Task: estimate the r2SCAN result for pyrite-type SiP2 (Pa-3).
Answer: frequency-pressure slope of the highest phonon mode 3.1 cm-1/GPa, Grüneisen parameter γ_i of the highest-wavenumber mode 0.76, lowest mode Grüneisen parameter γ_i, excluding modes below 50 cm-1 0.51 and bulk modulus 120 GPa
In the lab, SiP2 (phase not stated) shows a bulk modulus of 128.4 GPa (298 K).

Q: What does r2SCAN give for potassium tetrafluoroaurate (I4/mcm, tetragonal)?
A: The frequency-pressure slope of the highest phonon mode is 4.7 cm-1/GPa, the Grüneisen parameter γ_i of the highest-wavenumber mode is 0.22, the lowest mode Grüneisen parameter γ_i, excluding modes below 50 cm-1 is 0.0 and the bulk modulus is 27 GPa.

Q: What does r2SCAN give for Pt2Mo-type VNi2 (Immm, orthorhombic)?
A: The frequency-pressure slope of the highest phonon mode is 2.4 cm-1/GPa, the Grüneisen parameter γ_i of the highest-wavenumber mode is 1.99, the lowest mode Grüneisen parameter γ_i, excluding modes below 50 cm-1 is 1.47 and the bulk modulus is 234 GPa.

Task: estimate the r2SCAN+rVV10 result for Ba4Bi2O (I4mm).
Answer: frequency-pressure slope of the highest phonon mode -8.1 cm-1/GPa, Grüneisen parameter γ_i of the highest-wavenumber mode -1.26, lowest mode Grüneisen parameter γ_i, excluding modes below 50 cm-1 -1.26 and bulk modulus 34 GPa

Q: What does r2SCAN give for Ti2Ni21B6 (Fm-3m, cubic)?
A: The frequency-pressure slope of the highest phonon mode is 4.1 cm-1/GPa, the Grüneisen parameter γ_i of the highest-wavenumber mode is 1.75, the lowest mode Grüneisen parameter γ_i, excluding modes below 50 cm-1 is 1.3 and the bulk modulus is 248 GPa.

Task: estimate the r2SCAN result for Heusler ScPd2Al.
Answer: frequency-pressure slope of the highest phonon mode 3.4 cm-1/GPa, Grüneisen parameter γ_i of the highest-wavenumber mode 1.81, lowest mode Grüneisen parameter γ_i, excluding modes below 50 cm-1 1.81 and bulk modulus 142 GPa

Task: estimate the r2SCAN result for ScFe6Ga6 (Immm, orthorhombic).
Answer: frequency-pressure slope of the highest phonon mode 5.0 cm-1/GPa, Grüneisen parameter γ_i of the highest-wavenumber mode 2.01, lowest mode Grüneisen parameter γ_i, excluding modes below 50 cm-1 1.0 and bulk modulus 126 GPa

Q: What does r2SCAN give for orthorhombic SZO (Pnma, orthorhombic)?
A: The frequency-pressure slope of the highest phonon mode is 5.5 cm-1/GPa, the Grüneisen parameter γ_i of the highest-wavenumber mode is 1.12, the lowest mode Grüneisen parameter γ_i, excluding modes below 50 cm-1 is 0.33 and the bulk modulus is 160 GPa.
In the lab, SrZrO3 (Pnma) shows a bulk modulus of 157 GPa (powder, quoted from McKnight et al. and Knight and Bull).